Formula; Symmetry; Case; experiment; Method; Remark; Result
AgAlF6; R-3; -; -; PBEsol; -; volume 12.1 Å³/atom
Rb2Ag2ThS4; C2/m; on the lattice of K2Ag2ThS4; -; r2SCAN; -; static dielectric constant 10.3
B3N2P; C222; -; -; PBEsol; without LO-TO splitting; highest zone-center phonon 1091 cm-1
ReWS3Se; P3m1; -; -; r2SCAN+D3(BJ); -; lowest optical phonon at the zone centre (negative if imaginary) 24.17 cm⁻¹
CsZnCdBO3Cl2; R3; -; -; MACE-MPA-0+D3(BJ) (machine-learned potential); -; volume 24.6 Å³/atom
molybdenum triselenide; Imma; -; -; TASK; -; calculated band gap 0.00 eV
SnHfSi2O7; C2; -; -; r2SCAN; doubtful: two programs disagree under PBEsol; static dielectric constant 31.2
CaZrCo2; P4/mmm; -; -; LDA; doubtful; "density of states within about 0.2 eV of the Fermi level 0.757 states/eV per atom; mean Fermi velocity 2.175 10⁵ m/s"
TiPtSi; P6_3mc; on the lattice of TiCoSi; -; PBEsol; -; "density of states within about 0.2 eV of the Fermi level 0.359 states/eV per atom; Drude plasma energy (mean over directions) 3.136 eV; Drude plasma energy (in the basal plane) 3.300 eV; Drude plasma energy (along c) 2.781 eV; resistivity times mean free path, ρλ (mean over directions) 20.74 10⁻¹⁶ Ω m²; resistivity times mean free path, ρλ (in the basal plane) 22.62 10⁻¹⁶ Ω m²"
AgCuAl4; P4/mmm; -; -; PBEsol; -; density of states within about 0.2 eV of the Fermi level 0.261 states/eV per atom
Al7P4As3; R3; -; -; r2SCAN; -; static dielectric constant 9.8
platinum; -; +3% uniaxial strain along [001], other dimensions held; unstrained Pt (Fm-3m): band gap 0 eV (a metal, no gap); HSE06; -; calculated band gap 0.00 eV
AgYSn2; P4/mmm; -; -; HSE06; without LO-TO splitting; highest zone-center phonon 188 cm-1
Zr5In; P-62m; -; -; PET-OMat-S (machine-learned potential); -; lowest optical phonon at the zone centre (negative if imaginary) 81.71 cm⁻¹
titanite-type CaGe2O5; C2/c; -; CaGe2O5 (P1): volume 11.28 Å³/atom (diffraction); SevenNet-l3i5 (machine-learned potential); -; volume 11.9 Å³/atom
Ge3PbC4; Pm; -; -; HSE06; -; calculated band gap 0.00 eV
ordered Mg0.5Zn0.5O; P-6m2; +2.4% uniaxial strain along [1-100], other dimensions held; Mg0.5Zn0.5O (alloy, P63mc): band gap 4.5 eV (film); GLLB-SC; -; calculated smallest direct gap 3.667 eV
ZrAgInSn; Pmmm; -; -; OFR2; -; calculated band gap 0.00 eV
Li2TaBiO6; R3; +1.5% biaxial strain in the (0001) plane; -; PBEsol; -; "energy relative to the unstrained cell 3.174 meV/atom; mean in-plane stress, positive in tension 3.020 GPa"
AgBrCl; P2_1/m; -; -; HSE06+D3(BJ); -; volume 25.0 Å³/atom
In6NP4As; P3m1; at 0.5 GPa; -; r2SCAN50; -; calculated band gap 1.97 eV
AuBiS2; R-3m; +1.5% biaxial strain in the (0001) plane, other dimensions held; -; N12; without LO-TO splitting; highest zone-center phonon 376 cm-1
ordered In0.5Al0.5P; P-4m2; at 2 GPa; -; SevenNet-0 (machine-learned potential); -; lowest optical phonon at the zone centre (negative if imaginary) 56.99 cm⁻¹
HgSnBi2; I-42d; -; -; HISS+SOC; -; calculated band gap 0.00 eV
ZrTaAg; P4/nmm; -; -; PBEsol; -; bulk modulus 144 GPa
Sb4Se3; R-3m; at 3 GPa; -; r2SCAN+D3(BJ); without LO-TO splitting; highest zone-center phonon 204 cm-1
CuIn2SnBi; P3m1; -; -; PBEsol; -; volume 25.0 Å³/atom
CaPdH4; Immm; -; -; r2SCAN0; -; calculated band gap 2.46 eV
rhombohedral tungsten disulfide; -; +3.6% uniaxial strain along [11-20], other dimensions held; -; GFN1-xTB (tight binding); doubtful: it relaxed to a cell whose proportions differ from the given one's by over 8%; "energy relative to the unstrained cell 12.92 meV/atom; uniaxial stress, positive in tension 6.458 GPa"
C54 TiSi2; Fddd; -1.2% uniaxial strain along [100]; unstrained TiSi2 (Fddd): volume 14.14 Å³/atom (diffraction); MACE-MPA-0 (machine-learned potential); -; volume 13.9 Å³/atom
Rb3TeO3F3; R3; -; -; LDA; -; calculated smallest direct gap 2.628 eV
La2FeAlO6; I4/m; +3% biaxial strain in the (001) plane, other dimensions held; -; r2SCAN; "not the ground state; doubtful: two programs disagree under PBEsol"; "largest spin moment on one atom 4.039 μB; energy relative to the unstrained cell 25.02 meV/atom"